First-principles data

As1 Ga1 In2 P2 in P3m1, no. 156 by PBEsol → V/N 24.5 Å³ per atom
Cr1 Ta3 in Immm, no. 71 by MACE-MPA-0 (machine-learned potential) (remark: without LO-TO splitting) → highest optical phonon frequency at Γ 230 1/cm
Cu2 Hf1 Zr3 in P4/mmm, no. 123 by r2SCAN → formation enthalpy -0.08 eV/atom
AuIn2 in I4/mcm by HSE06 → V/N 22.3 Å³ per atom; vs experimental value: AuIn2 (Fm-3m): volume = 22.91 Å³/atom (diffraction)
La3Y3MgIn2Al3 in Imm2 by HSE06 → D(E) averaged from about 0.4 eV below to about 0.4 eV above E_F 0.398 states/eV per atom, modulus of rigidity (Hill average) 34.32 GPa, aggregate Young's modulus Y (VRH) 85.21 GPa, highest phonon frequency at q = 0 for the cell used in the calculation 228.4 1/cm, Voigt-Reuss-Hill Poisson ratio ν_VRH 0.241, longitudinal sound velocity v_l (polycrystalline) 4.396 km s⁻¹
Cu1 Ni1 Y1 in P-6m2, no. 187 by HSE06 → formation enthalpy -0.29 eV/atom
Cu1 Pt2 W1 in P4/mmm, no. 123, +1.5% biaxial strain in the (100) plane, other dimensions held by r2SCAN → D(E) averaged from about 0.2 eV below to about 0.2 eV above E_F 0.449 states/eV per atom, mean magnitude of the group velocity on the Fermi surface 5.664 10⁵ m/s, ΔE vs. the undeformed cell 10.93 meV atom⁻¹, mean in-plane stress (negative in compression) 7.738 GPa
Al1 As2 Ga2 P1 in I-4m2, no. 119, at 1 GPa by PET-OMat-S (machine-learned potential) → average lattice thermal conductivity at 300 K 34.77 W/(m·K), basal-plane (⊥ c) lattice thermal conductivity at T = 300 K 38.92 W/(m·K), orientation-averaged phonon thermal conductivity at 300 K for isotopically pure material 35.49 W/(m·K)
At2 Cl2 Cs2 Pb1 in I4/mmm, no. 139, at 6 GPa by r2SCAN → volumetric change -20.33 %
Ir1 O4 W1 in I41md, no. 109 by PBEsol → formation enthalpy -1.39 eV/atom
Gd3 O1 Zr1 in P-4m2, no. 115, -4.5% uniaxial strain along [001] by PBEsol → mean transverse normal strain 1.620 %
CsNaZn2P2 in P-3m1 by r2SCAN → effective mass of electrons 0.44 m_0
Ca4 O8 Si1 Ti1 in Cmmm, no. 65 by PBEsol (remark: doubtful: the cell and its end members may not have kept one structure) → enthalpy of mixing ΔH_mix from the I4/mmm end members Ca2SiO4 and Ca2TiO4 -21.71 meV atom⁻¹
BeCdSi2As4 in I-4, -1.5% uniaxial strain along [001] by r2SCAN → ΔE vs. the undeformed cell 1.228 meV atom⁻¹, σ (uniaxial, tension positive) -1.210 GPa
Cu3 Hg2 S5 in R3m, no. 160 by PET-OMat-S (machine-learned potential) → compression modulus 66 GPa
Al2 Ru1 Sc2 Ti1 in I4mm, no. 107 by vdW-DF-cx (remark: doubtful: it includes the strain energy of another functional's geometry) → formation enthalpy -0.52 eV/atom